With DFT (r2SCAN), we obtain for Cs2LiInF6 (Fm-3m) an electronic dielectric permittivity εel (r2SCAN meta-GGA) of 2.36.
Calculations on beta-MoTe2 with r2SCAN+rVV10 yield a current spin polarisation (positive for majority spin) of 0.0 %, a √⟨v_F²⟩ of 2.11 10⁵ m/s, a smallest principal plasma frequency of 0.75 eV, a ρλ product of 119.3 10⁻¹⁶ Ω m², a resistivity–mean free path product along the most favorable axis of 103.0 10⁻¹⁶ Ω m² and a ρλ along the worst axis of 172.0 10⁻¹⁶ Ω m².
With DFT (r2SCAN), we obtain for Zr2BTe (P6_3/mmc) a magnetic moment per atom of 0.0 μ_B/atom.
With r2SCAN+rVV10 with independent particles and HSE06's gap, we obtain for Cs2AgI5 (Pmm2) an IPA optical dielectric constant of 6.81, a spread in the absorption edge across light polarizations of 2.02 eV, a photovoltaic efficiency limit for an absorber thickness of 500 nm of 30.0 % and an optical absorption coefficient α at 589 nm of 41.62 per μm.
With r2SCAN+rVV10, we obtain for BiSbTeS2 (R-3m) an E_f of -0.3 eV atom⁻¹.
Calculations on ZnGaGeP3 (Cm) with hybrid DFT (HSE06) yield an E_f of -0.3 eV atom⁻¹.
With DFT (r2SCAN), we obtain for Ba2HgBr6 (R-3) a cell volume per atom of 34 Å3/atom.
Calculations on SrGaGeH (P3m1) with DFT (r2SCAN) yield a cell volume per atom of 19 Å3/atom.
Calculations on BaHoNi2O6 (R3) with PBEsol, harmonic yield a PBEsol frequency of the lowest zone-center optical mode (imaginary given as negative) of 134 cm⁻¹, a PBEsol maximum zone-center phonon frequency without the nonanalytic term of 570 cm⁻¹, a lowest cell-doubling zone-boundary phonon frequency from PBEsol (imaginary frequencies given as negative) of 39 cm⁻¹, a PBEsol minimum phonon frequency ω_min (negative if imaginary, otherwise set to 0) of 0 cm⁻¹, a maximum phonon frequency (PBEsol) of 570 cm⁻¹ and an average phonon frequency (PBEsol) of 294 cm⁻¹.
With DFT (r2SCAN), we obtain for NaMgH3 (R-3c) a cell volume per atom of 11 Å3/atom. When NaMgH3 (Pnma) is measured, the volume is 11.38 Å³/atom (diffraction).
With DFT (r2SCAN), we obtain for Li3TbBi2 (P-3m1) a D_calc of 7.28 g/cm³ and a DOS at the Fermi level of 0.02 per eV per atom.
With HSE06+D3, we obtain for LaYCCl2 (P3m1) a cell volume per atom of 23 Å3/atom.
With hybrid DFT (HSE06), we obtain for Na2WO4 (C2/c) a calculated smallest direct gap of 5.57 eV.
Calculations on SrV2O6 (Pnma) with r2SCAN+rVV10 yield an E_f of -2.9 eV atom⁻¹.
With DFT (r2SCAN), we obtain for Ge2TeO6 (P-31m) a D_calc of 6.22 g/cm³, an energy relative to competing phases of 114 meV/atom and an E_coh per atom of 4.46 eV atom⁻¹.
With r2SCAN+D4, we obtain for P2Te4O13 (P2_1/c) a cell volume per atom of 14 Å3/atom. Measurements on it find a volume of 13.76 Å³/atom (diffraction).